DFT results

PBEsol predicts that Cs5Ag3 [P3m1] (remark: doubtful: it includes the strain energy of another functional's geometry) has an E_f of 0.18 eV/atom.

PBEsol predicts that Zr3N [R-3c] (-2.25% biaxial strain in the (0001) plane, other dimensions held) has a calculated band gap E_g of 0.00 eV.

r2SCAN gives D022 TiAl3 [I4/mmm] an E_f of -0.44 eV/atom. In the lab, it shows a formation enthalpy of -148 kJ/mol (at 298 K, by direct reaction calorimetry).

PBE+rVV10L gives GeNi3Pd3Si2 [P-6] (ε_biax = +1% in the (0001) plane) a DOS within ~0.2 eV of E_F of 0.266 states/eV per atom.

PBE gives Co2Ga3Ir [P4/mmm] (pressurized to 3 GPa) a DOS within ~0.2 eV of E_F of 0.386 states/eV per atom, a spin polarization ratio near the Fermi energy of 28.99 % and a largest on-site spin moment of 0.334 μB.

SevenNet-0 (machine-learned potential) predicts that TaIrCoAl [P4mm] has a volume of 13.7 Å³/atom.

revPBE predicts that LiNaOS [P3m1] has a calculated band gap E_g of 0.44 eV.

PBEsol gives AlAs4GaIn2 [Pmm2] (ε_biax = -2.4% in the (100) plane) (remark: doubtful: the gap is so narrow that the bands may be inverted) a conduction-band effective mass of 0.03 mₑ.

r2SCAN predicts that Cl3CsCu2 [Cmcm] has an a-axis lattice constant of 9.812 Å, a lattice parameter b of 12.21 Å, a lattice parameter c of 5.262 Å, a mass density of 3.859 g/cm³, an average nearest-neighbor distance ⟨d_NN⟩ of 2.509 Å and a shortest Cs–neighbor distance in the first coordination shell of 3.502 Å. In the lab, Cl3CsCu2 (Cmcm) shows a = 9.49, b = 11.88, c = 5.61 Å (diffraction, on the paper's own axes).

GFN1-xTB (tight binding) gives AlAsIn2P2 [I-4m2] (remark: without LO-TO splitting) a maximum zone-center phonon frequency (no LO-TO splitting) of 364 cm^-1.

r2SCAN gives Cr2I2OTe [Pmm2] a net magnetic moment μ of 1.03 μ_B/atom.

PBE predicts that Ag2IBr [P4/mmm] has a mass density of 6.472 g/cm³ and an average nearest-neighbor distance ⟨d_NN⟩ of 2.972 Å.